Zr2Pt3Se10 [C2/m, monoclinic] was studied in r2SCAN+D3(BJ), where its average volume per atom equals 23.3 Å³/atom.
The (100) surface of Ca2Pb [Pnma] (7.4 Å film) was studied in HSE06 hybrid DFT, where its theoretical bandgap energy equals 0.47 eV. When bulk Ca2Pb (Pnma) is measured, the band gap is 0.46 eV (temperature dependence of resistivity).
Within HSE06 hybrid DFT, the (110) surface of Ti3SiO [Cmcm] (9.0 Å film) is found to have a work function of 3.58 eV.
Within r2SCAN+D3(BJ), a 2D form of ZrPtSe2Te2 [Cm, monoclinic] (1L nanosheet) is found to have an E_f of -0.73 eV per atom.